How well do first-principles methods describe SiCl2 (C2/c)?

Volume
- calculated, r2SCAN+rVV10: 28.95 Å³/atom
- measured: 30.35 Å³/atom (293 K, diffraction)